| formula | symmetry | theory | result | measured |
|---|---|---|---|---|
| CrFe2Al | Fm-3m | GGA-PBE | net magnetization 0.00 μB per atom | saturation moment per atom = 0.3952 μB (2 K, SQUID) |
| MnFe2Al | I4/mmm | GGA-PBEsol | maximum spin magnetic moment on a single atom 2.121 Bohr magnetons | - |